Calculated properties

## HfTi2C2N (I4mm, #107), (110) surface plane, film thickness 8.8 Å
HSE03+SOC results
computed bandgap energy: 0.0 eV

## VNiGe (P21/m)
r²SCAN+rVV10 results
density of states within about 0.2 eV of the Fermi energy: 0.564 states/eV per atom

## Ca2BN2F (Pnma, #62), (001) surface plane, film thickness 5.0 Å
DFT-PBEsol results
ionisation energy: 3.6 eV

## YbZn11 (I41/amd, #141), In substituting for Zn (site 1 of 3), substitution level 1/22
DFT-PBEsol results
ΔE_sub: 0.3 eV

## LiBaBiI6 (P312, #149)
SevenNet-l3i5 (machine-learned potential) results
bulk modulus: 13 GPa

## Ti2Pd9Al (P4/mmm, #123), Pb substituting for Al, substitution level 1/4
DFT-PBEsol results
density of states within about 0.4 eV of the Fermi energy: 0.446 states/eV per atom

## BaSb2P (C2/m, #12)
PET-OMAD-S (machine-learned potential) results
Hill-averaged shear modulus GH: 16.76 GPa
Hill Young's modulus EH: 43.27 GPa
highest Γ-point phonon frequency of the simulation cell: 418.8 cm-1
Hill-averaged Poisson ratio: 0.291
longitudinal sound speed in the polycrystalline material: 3.212 km/s
isotropic aggregate VS: 1.745 km/s

## Y2IrNi (P21/m, #11)
DFT (LDA) results
density of states within about 0.2 eV of the Fermi energy: 0.585 states/eV per atom

## VRuAg2 (P4/nmm, #129), (100) surface plane, film thickness 8.8 Å
DFT (r2SCAN) results
electron work function: 4.2 eV

## SnZrBr6 (C2/m), sheet, 1 layer
DFT (LDA) results
ionisation energy: 6.5 eV

## LaAl3Ge2 (P63/mmc, #194), neutral Al antisite on the La site, 48 atoms per supercell
hybrid DFT (HSE06) results
density of states within about 0.4 eV of the Fermi energy: 0.342 states/eV per atom

## WMo (P4/nmm, #129), neutral H at an interstitial site, supercell of 32 atoms, under tungsten-rich conditions
r²SCAN+SOC results
remark: doubtful: it includes the strain energy of another functional's geometry
formation energy E_f: 0.7 eV

## Rb4Al3InBi4H4 (P3m1, #156)
hybrid DFT (HSE06) results
excess enthalpy over a mechanical mixture of P3m1 RbInBiH and P3m1 RbAlBiH: 1.141 meV/atom

## Na2HgSe2 (I4/mmm, #139), (110) surface plane, film thickness 9.0 Å
SCAN results
computed bandgap energy: 1.7 eV

## BaMg6Ag4 (P-6m2, #187), neutral Ag antisite on the Mg site (12-fold site), relative to the pure elements, supercell of 33 atoms
r²SCAN+SOC results
remark: doubtful: it includes the strain energy of another functional's geometry
formation energy E_f: 0.2 eV

## NbPt2 (Immm), In substituting for Pt, 1 in 18
optPBE-vdW results
remark: doubtful: it includes the strain energy of another functional's geometry
ΔE_sub: 1.1 eV

## CsCuBr3 (C2221), neutral Cu vacancy, 40-atom cell, from the pure elements
PET-OMat-S (machine-learned potential) results
formation energy E_f: 1.2 eV

## Cs2TeCl4Br2 (I4/mmm, #139), (100) surface plane, film thickness 3.8 Å
PBEsol+D3(BJ) results
remark: doubtful: it includes the strain energy of another functional's geometry
surface formation energy: 0.2 J/m^2

## TiGe, (001) film, about 9 Å thick, with Zr for the outermost Ti
hybrid DFT (HSE06) results
density of states within about 0.2 eV of the Fermi energy: 0.247 states/eV per atom

## lutetium orthophosphate (I41/a, #88), (001) surface plane, film thickness 13.7 Å
hybrid DFT (HSE06) results
ionisation energy: 8.4 eV

## In7P3As4 (Imm2, #44), neutral P antisite on the As site (site 2 of 2), relative to the pure elements, supercell of 28 atoms
PET-OMAD-S (machine-learned potential) results
formation energy E_f: 0.0 eV

## HfMoNi6 (P-6m2, #187), Co substituting for Ni (site 1 of 2), substitution level 1/18
DFT (r2SCAN) results
density of states within about 0.4 eV of the Fermi energy: 0.719 states/eV per atom

## Ta2Nb4MoC7 (R-3m, #166), B substituting for C (site 2 of 4), B doping level: 4.76%
hybrid DFT (HSE06) results
remark: doubtful: the cell isn't fully relaxed
density of states within about 0.4 eV of the Fermi energy: 0.311 states/eV per atom

## Nb5MoSn2 (P-4m2, #115)
DFT (r2SCAN) results
atomic volume: 18 Å3/atom

## BaIr4Ge6 (I-42m, #121)
hybrid DFT (HSE06) results
computed bandgap energy: 0.0 eV

## Hf2Zn3Ga (Fmmm, #69), Al substituting for Zn (site 2 of 2), substitution level 1/18
PET-OMAD-S (machine-learned potential) results
ΔE_sub: -0.2 eV

## SrLaCu2As2 (P-3m1, #164), neutral Sr antisite on the La site, 24 atoms per supercell
DFT (r2SCAN) results
density of states within about 0.4 eV of the Fermi energy: 0.313 states/eV per atom

## K2CuSb (Cmcm, #63)
DFT (r2SCAN) results
computed max. energy gap near EF: 1.317 eV
computed E_gap (HOMO-LUMO): 1.317 eV

## BaCaZnSb2 (Cmc21, #36), Bi substituting for Sb (8-fold site), substitution level 1/12
PBEsol+D3 results
remark: doubtful: it includes the strain energy of another functional's geometry
ΔE_sub: 0.4 eV

## YPd3Au4 (I4/mmm, #139), (100) surface plane, film thickness 4.1 Å
HSE12 results
remark: doubtful: it includes the strain energy of another functional's geometry
surface formation energy: 1.2 J/m^2

## CaCu6Al6 (C2/m), neutral Al vacancy (site 2 of 3), 26-atom cell, from the pure elements
DFT-PBEsol results
formation energy E_f: 2.0 eV

## NbPt3 (P21/m)
DFT-PBEsol results
lattice constant a: 4.871 Å
cell length b: 5.539 Å
unit-cell edge length c: 9.283 Å
experiment: b = 5.537 Å (on the paper's own axes)